r²SCAN+D3(BJ)+SOC gives Ba3SrNb2O9 (P-3m1) (-1.5% (10-10) biaxial strain) a V/N of 15 Å3/atom. Measurements on unstrained Ba3SrNb2O9 (P63/mmc) find a volume of 16.33 Å³/atom (diffraction).
PET-OMat-S (machine-learned potential) gives Ta10ZrV (C2/m) a V/N of 18 Å3/atom.
r2SCAN predicts that BeCd2Te3 (Cc) has a V/N of 30 Å3/atom.
MACE-MPA-0 (machine-learned potential) predicts that MgAu3In2 (P-3m1) has a V/N of 20 Å3/atom.
PBEsol gives BaAgAuS2 (Cmme) a V/N of 22 Å3/atom.
PBEsol predicts that ordered Cd0.2Hg0.8S (I-4) has a V/N of 25 Å3/atom.
HSE06 gives ZnInGa3 (Cm) a V/N of 20 Å3/atom.
MACE-MPA-0 (machine-learned potential) gives Cd6Zn2SSe7 (P3m1) (+4.5% biaxial strain in the (0001) plane) a V/N of 30 Å3/atom.
HSE06 gives Ga3AlN3P (P3m1) a V/N of 13 Å3/atom.
PBEsol gives InB5P3Sb3 (P3m1) a V/N of 17 Å3/atom.
PBEsol gives NaHgBiS4 (I-4) a V/N of 30 Å3/atom.
HSE06+D3(BJ) gives Pt3TeS5 (Cm) (+1.5% uniaxial strain along [010]) a V/N of 18 Å3/atom.
mBEEF predicts that CMo2 (P-3m1) (+1.5% (10-10) biaxial strain) has a V/N of 13 Å3/atom.
r2SCAN gives MgRh3In2 (P-3m1) a V/N of 16 Å3/atom.
MACE-MPA-0 (machine-learned potential) predicts that Tl2Au2Se3S (Amm2) (under uniaxial strain of +1.2% in the [010] direction) has a V/N of 30 Å3/atom.
PET-OMAD-S (machine-learned potential) gives CSi3 (R3m) a V/N of 14 Å3/atom.